{"compound": "Sn3Si5", "space_group": "P-43m", "method": "GFN1-xTB (tight binding)", "volume [Å³/atom]": 25.6}
{"compound": "ordered Ge₀.₅Sn₀.₅O₂", "space_group": "P2₁/c", "method": "rigid-ion Morse (force field)", "volume [Å³/atom]": 10.6}
{"compound": "Ge3SiO8", "space_group": "P2", "system": "-1.5% biaxial strain in the (100) plane", "method": "rigid-ion Morse (force field)", "volume [Å³/atom]": 8.9}
{"compound": "As₂O₃", "space_group": "Pccn", "method": "SevenNet-0+D3(BJ) (machine-learned potential)", "remark": "doubtful: it relaxed to a cell whose proportions differ from the given one's by over 8%", "volume [Å³/atom]": 14.9, "experiment": "As2O3 (P21/c): volume 15.30 Å³/atom (diffraction)"}
{"compound": "rock-salt ScN", "space_group": "Fm-3m", "method": "DFT-PBE", "volume [Å³/atom]": 11.5, "experiment": "volume 10.94 Å³/atom (diffraction)"}
{"compound": "ordered Mg₀.₄Zn₀.₆O", "space_group": "Cm", "system": "uniaxially strained by +1.5% along [100]", "method": "rigid-ion Morse (force field)", "volume [Å³/atom]": 11.9}
{"compound": "Sn₂AuNi₅", "space_group": "Amm2", "system": "uniaxially strained by -1.5% along [010]", "method": "DFT-PBEsol", "volume [Å³/atom]": 13.4}
{"compound": "Ni6As2P", "space_group": "P-6", "system": "+1.5% biaxial strain in the (0001) plane", "method": "DFT-PBEsol", "volume [Å³/atom]": 11.8}
{"compound": "t-ZrO₂", "system": "uniaxially strained by +2% along [110]", "method": "MACE-MPA-0 (machine-learned potential)", "volume [Å³/atom]": 11.9, "experiment": "unstrained ZrO2 (P42/nmc): volume 11.16 Å³/atom (diffraction)"}
{"compound": "InGaAlP3", "space_group": "P3m1", "method": "DFT-r2SCAN", "volume [Å³/atom]": 22.1}
{"compound": "V2Sn2S7Se", "space_group": "P3m1", "method": "PBE+D3(BJ)", "volume [Å³/atom]": 19.9}
{"compound": "Cu₂InKO₄", "space_group": "Amm2", "method": "DFT-PBEsol", "volume [Å³/atom]": 12.8}
{"compound": "HfSi", "space_group": "Cmmm", "method": "DFT-PBEsol", "volume [Å³/atom]": 16.9, "experiment": "HfSi (Pnma): volume 16.97 Å³/atom (diffraction)"}
{"compound": "Sr2CuTeO6", "space_group": "I4/m", "method": "DFT-r2SCAN", "volume [Å³/atom]": 12.6, "experiment": "volume 12.49 Å³/atom (diffraction)"}
{"compound": "BeGeS3", "space_group": "R3m", "method": "PBE+D3(BJ)", "volume [Å³/atom]": 18.6}
{"compound": "MnNi3", "space_group": "P4/mmm", "method": "MEAM (force field)", "volume [Å³/atom]": 11.3, "experiment": "MnNi3 (Pm-3m): volume 11.60 Å³/atom (diffraction)"}
{"compound": "In₂PtLi", "space_group": "Fm3̄m", "method": "PET-OMat-S (machine-learned potential)", "volume [Å³/atom]": 18.0}
{"compound": "spinel Ni₂CoS₄", "space_group": "Fd3̄m", "method": "DFT-PBEsol", "volume [Å³/atom]": 14.1}
{"compound": "Zn₂HgMgTe₄", "space_group": "P4̄m2", "method": "PBE+D3", "volume [Å³/atom]": 32.1}
{"compound": "LaSi2NbO8", "space_group": "I-4m2", "method": "DFT-PBE", "volume [Å³/atom]": 12.1}
{"compound": "NiPt₂TiSi₄", "space_group": "Pm", "system": "under biaxial strain of +1% in the (010) plane", "method": "PET-OMat-S (machine-learned potential)", "volume [Å³/atom]": 14.8}
{"compound": "Ta₃BaO₆", "space_group": "R3m", "method": "DFT-PBEsol", "volume [Å³/atom]": 12.2}
{"compound": "V₃Ta₃B₈", "space_group": "Cm", "system": "under biaxial strain of -2.4% in the (001) plane", "method": "DFT-r2SCAN", "volume [Å³/atom]": 9.2}
{"compound": "TiVC₂", "space_group": "R3̄m", "method": "DFT (LDA)", "volume [Å³/atom]": 9.1}